DFT results

compound & symmetry & case & method & result & measured \\
\hline
mitrofanovite Pt$_{3}$Te$_{4}$ & R-3m, No. 166 & at 1 gigapascals & GGA-PBEsol & average volume per atom 23 A^3/atom & Pt3Te4 (R-3m) at ambient pressure: volume 23.21 Å³/atom (diffraction) \\
Si1 Ti5 & R32, No. 155 & - & r²SCAN & density of states N(E) averaged over approximately E$_{F}$ ± 0.2 eV 0.799 states/eV per atom & - \\